TASK run on monoclinic HBO₂ (metaboric acid) (C2) finished: calculated energy difference ΔEg between the smallest direct and fundamental band gaps in TASK = 0.65 eV
r2SCAN+U+rVV10 run on Pb2MgMnS2Br4 (P21/c) finished: maximum local magnetic moment = 4.43 μB, magnetization = 0.00 T, magnetic energy difference ΔE = E_other − EFM (lowest-energy other order) = -22.8 meV per magnetic atom
Ziman's formula (on r2SCAN's electron-phonon coupling, with PBEsol's spin-orbit correction) run on fluorite-type PtSn₂ (Fm3̄m), spin-orbit: if heavy finished: phonon-limited TCR at 300 K (r2SCAN, including any SOC correction) = 0.344 % per K
DFT (r2SCAN) run on γ-BiBO finished: volume per atom = 10 Å³/atom; vs expt.: BiB3O6 (C2): volume 11.13 Å³/atom (diffraction)